First-principles data

crystal; space group; system; method; remark; result; lab value
(111) superlattice composed of the perovskites SrTiO₃ and BaZrO₃; -; repeat unit of 1 then 1 cation planes, zero applied stress, P1 symmetry, axes a ≤ b ≤ c of the pseudocubic cell; DFT-PBEsol; "not checked against measurements; its symmetry isn't settled"; "unit cell parameter a 4.027 angstrom; unit cell parameter b 4.027 angstrom; c 4.056 angstrom; V/f.u. 65.76 Å³; mean angle subtended at a shared anion by adjacent octahedral cations 171.2 degrees"; -
polar orthorhombic (Pca21) Hf0.5Zr0.5O2 with Sc on 12.5% of the cation sites and W on 6.25% of the cation sites; -; stress-free, one quasi-random Hf13Zr13Sc4W2O64 cell; r²SCAN+rVV10; not checked against measurements; "a lattice parameter 5.247 angstrom; b-axis lattice parameter 5.021 angstrom; lattice parameter c 5.052 angstrom"; -
Ni2AuSn4; R-3m; -; DFT (r2SCAN); -; "unit-cell parameter a 4.2382 angstrom; c 26.6009 angstrom"; a = 4.226 Å (diffraction)
wurtzite GaN with Be on 16.7% of the cation sites and Hf on 16.7% of the cation sites; -; stress-free, one quasi-random Ga32Be8Hf8N48 cell; r²SCAN+rVV10; not checked against measurements; "a lattice parameter 3.200 angstrom; lattice parameter c 5.075 angstrom"; -
sphalerite-type Zn₀.₆₇Mg₀.₃₃O with S on 4.17% of the anion positions; -; unstressed, disorder represented by a single Zn₃₂Mg₁₆O₄₆S₂ quasirandom cell; DFT (LDA); not checked against measurements; a lattice parameter 4.529 angstrom; -
perovskite SrZrO₃ with 1 substitutional Ga_Zr and 1 interstitial H in 8 formula units; -; most favorable arrangement found, cell and ions relaxed, space group P1, referred to pseudo-cubic axes a ≤ b ≤ c; DFT-PBEsol; not checked against measurements; "unit cell parameter a 4.063 angstrom; unit cell parameter b 4.074 angstrom; c 4.089 angstrom; V/f.u. 67.69 Å³; mean angle subtended at a shared anion by adjacent octahedral cations 155.6 degrees; maximum absolute deviation of the lattice angles α, β, γ from 90° 0.6 degrees"; -
BaTiO₃ (perovskite, 8 f.u. cell, 1 Ce in place of Ti); -; fully relaxed, R3m, pseudocubic setting, a ≤ b ≤ c; r²SCAN+rVV10; not checked against measurements; "unit cell parameter a 4.073 angstrom; unit cell parameter b 4.073 angstrom; c 4.073 angstrom; V/f.u. 67.58 Å³; mean angle subtended at a shared anion by adjacent octahedral cations 170.8 degrees; maximum absolute deviation of the lattice angles α, β, γ from 90° 0.2 degrees"; -
rocksalt-structured AlN with 8.33% of its cation sites taken by Ga and 8.33% by La; -; unstressed, disorder represented by a single Al₄₀Ga₄La₄N₄₈ quasirandom cell; DFT (LDA); not checked against measurements; a lattice parameter 4.176 angstrom; -
perovskite SrTiO3 with 1 Nd for Sr and 1 Al for Ti in 8 formula units; -; one quasi-random cell, stress-free, space group P1, pseudocubic axes a ≤ b ≤ c; DFT (LDA); not checked against measurements; "unit cell parameter a 3.824 angstrom; unit cell parameter b 3.842 angstrom; c 3.843 angstrom; V/f.u. 56.46 Å³; mean angle subtended at a shared anion by adjacent octahedral cations 168.3 degrees; maximum absolute deviation of the lattice angles α, β, γ from 90° 0.3 degrees"; -
zinc blende Al0.75Sc0.25N with C on 2.08% of the anion sites and O on 2.08% of the anion sites; -; unstressed, disorder represented by a single Al₃₆Sc₁₂CN₄₆O quasirandom cell; DFT (r2SCAN); not checked against measurements; a lattice parameter 4.499 angstrom; -
vacancy-compensated La-doped Pca2₁ HfO₂, La on 6.25% of cation sites and vacancies on 1.56% of O sites; -; (001) film, 0% epitaxial strain, one Hf₃₀La₂O₆₃ SQS supercell; DFT-PBEsol; not checked against measurements; "a lattice parameter 5.259 angstrom; b-axis lattice parameter 5.044 angstrom; lattice parameter c 5.088 angstrom"; -
silicon- and carbon-doped cubic rocksalt Al₀.₆₇Sc₀.₃₃N (2.08% of cation sites and 2.08% of anion sites, respectively); -; unstressed, disorder represented by a single Al₃₁Sc₁₆SiCN₄₇ quasirandom cell; DFT-PBEsol; not checked against measurements; a lattice parameter 4.212 angstrom; -
perovskite BaZrO3 with 1 Bi for Ba and 1 Na for Ba in 8 formula units; -; lowest arrangement found, stress-free, space group Pm, pseudocubic axes a ≤ b ≤ c; r²SCAN+rVV10; not checked against measurements; "unit cell parameter a 4.161 angstrom; unit cell parameter b 4.187 angstrom; c 4.193 angstrom; V/f.u. 73.04 Å³; mean angle subtended at a shared anion by adjacent octahedral cations 169.6 degrees; maximum absolute deviation of the lattice angles α, β, γ from 90° 0.2 degrees"; -
zinc and hafnium co-doped GaN, hexagonal BN-like polymorph with planarity enforced, 8.33% and 8.33% of cation sites respectively; -; on a wurtzite-phase (0001) template at +2% epitaxial strain, single quasirandom Ga₄₀Zn₄Hf₄N₄₈ supercell; DFT (r2SCAN); not checked against measurements; "a lattice parameter 3.292 angstrom; lattice parameter c 4.876 angstrom"; -
Cr-substituted GaN in the rocksalt structure (Cr cation-site fraction 8.33%); -; unstressed, disorder represented by a single Ga₄₄Cr₄N₄₈ quasirandom cell; DFT (LDA); "not checked against measurements; an electronic state is unsure"; a lattice parameter 4.177 angstrom; -
rutile TiO₂ with 2 Y_Ti and 1 V_O per 8-f.u. cell; -; lowest-energy configuration found, (101) film coherently strained to IrO₂, space group P1, ideal rutile axes; r²SCAN+rVV10; "not checked against measurements; the rutile cell is partly reconstructed; the film keeps a shear from its dopants' order"; "unit cell parameter a 4.662 angstrom; unit cell parameter b 4.482 angstrom; c 3.218 angstrom"; -
calcium and hafnium co-doped Al₀.₇₅Sc₀.₂₅N, hexagonal BN-like polymorph with planarity enforced, 4.17% and 4.17% of cation sites respectively; -; unstressed, disorder represented by a single Al₃₂Sc₁₂Hf₂Ca₂N₄₈ quasirandom cell; DFT-PBEsol; not checked against measurements; "a lattice parameter 3.449 angstrom; lattice parameter c 4.294 angstrom"; -
strontium and hafnium co-doped zinc blende AlN, 16.7 at.% Sr and 16.7 at.% Hf on the cation sublattice; -; unstressed, disorder represented by a single Al₃₂Sr₈Hf₈N₄₈ quasirandom cell; r²SCAN+rVV10; not checked against measurements; a lattice parameter 4.640 angstrom; -
Ca-doped layered hexagonal ZnO (16.7% of cation sites, layers held flat); -; unstressed, disorder represented by a single Zn₄₀Ca₈O₄₈ quasirandom cell; DFT-PBEsol; not checked against measurements; "a lattice parameter 3.490 angstrom; lattice parameter c 4.545 angstrom"; -
layered hexagonal (held flat) Zn0.67Mg0.33O with uncompensated vacancies on 4.17% of the O sites; -; unstressed, disorder represented by a single Zn₃₂Mg₁₆O₄₆ quasirandom cell; DFT-PBEsol; not checked against measurements; "a lattice parameter 3.421 angstrom; lattice parameter c 4.368 angstrom"; -
RhSi; P213; B20 structure; RPBE; -; unit-cell parameter a 4.739 angstrom; a = 4.686 Å (single crystal, single-crystal X-ray diffraction)
(111) superlattice composed of the perovskites CaTiO₃ and CaZrO₃; -; 3/1 cation-plane sequence, zero-stress P21/c structure, pseudocubic axis convention a ≤ b ≤ c; DFT (LDA); not checked against measurements; "unit cell parameter a 3.805 angstrom; unit cell parameter b 3.822 angstrom; c 3.822 angstrom; V/f.u. 55.57 Å³; mean angle subtended at a shared anion by adjacent octahedral cations 150.4 degrees; maximum absolute deviation of the lattice angles α, β, γ from 90° 1.5 degrees"; -
silicon(IV) oxide; #92; α-cristobalite structure; RPBE; -; "unit-cell parameter a 5.134 angstrom; c 7.180 angstrom"; -
polar orthorhombic (Pca21) Hf0.5Zr0.5O2 with Ca on 3.12% of the cation sites and W on 3.12% of the cation sites; -; stress-free, one quasi-random Hf15Zr15CaWO64 cell; DFT (LDA); not checked against measurements; "a lattice parameter 5.199 angstrom; b-axis lattice parameter 5.000 angstrom; lattice parameter c 5.020 angstrom"; -
layered hexagonal (held flat) GaN with Li on 4.17% of the cation sites and Hf on 8.33% of the cation sites; -; stress-free, one quasi-random Ga42Hf4Li2N48 cell; DFT (LDA); not checked against measurements; "a lattice parameter 3.321 angstrom; lattice parameter c 4.631 angstrom"; -
rocksalt-structured ZnO with 8.33% of its cation sites taken by Li and 8.33% by Y; -; unstressed, disorder represented by a single Zn₄₀Li₄Y₄O₄₈ quasirandom cell; DFT-PBEsol; not checked against measurements; a lattice parameter 4.312 angstrom; -
MgO (rock salt) with 2 of Mg substituted by Zr plus 2 Mg-site vacancies in 16 formula units; -; lowest-energy configuration found, zero stress, space group C2/m, pseudocubic axes with a ≤ b ≤ c; DFT (LDA); not checked against measurements; "unit cell parameter a 4.132 angstrom; unit cell parameter b 4.256 angstrom; c 4.256 angstrom; V/f.u. 18.71 Å³; maximum absolute deviation of the lattice angles α, β, γ from 90° 0.5 degrees"; -
vacancy-compensated Ho-doped Pca2₁ ZrO₂, Ho on 6.25% of cation sites and vacancies on 1.56% of O sites; -; unstressed, disorder represented by a single Zr₃₀Ho₂O₆₃ quasirandom cell; hybrid DFT (HSE06); not checked against measurements; "a lattice parameter 5.280 angstrom; b-axis lattice parameter 5.074 angstrom; lattice parameter c 5.111 angstrom"; -
zinc and titanium co-doped AlN, hexagonal BN-like polymorph with planarity enforced, 8.33% and 8.33% of cation sites respectively; -; on a wurtzite-phase (0001) template at 0% epitaxial strain, single quasirandom Al₄₀Zn₄Ti₄N₄₈ supercell; DFT (LDA); not checked against measurements; "a lattice parameter 3.119 angstrom; lattice parameter c 4.411 angstrom"; -
Mg-doped layered hexagonal BeO (4.17% of cation sites, layers held flat); -; unstressed, disorder represented by a single Be₄₆Mg₂O₄₈ quasirandom cell; r²SCAN+rVV10; not checked against measurements; "a lattice parameter 2.714 angstrom; lattice parameter c 5.075 angstrom"; -
rock salt AlN with Be on 4.17% of the cation sites and Ti on 4.17% of the cation sites; -; stress-free, one quasi-random Al44Be2Ti2N48 cell; DFT (LDA); not checked against measurements; a lattice parameter 4.016 angstrom; -
zinc blende GaN with Ca on 18.8% of the cation sites and compensating vacancies on 6.25% of the N sites; -; stress-free, one quasi-random Ga39Ca9N45 cell; DFT (LDA); not checked against measurements; a lattice parameter 4.574 angstrom; -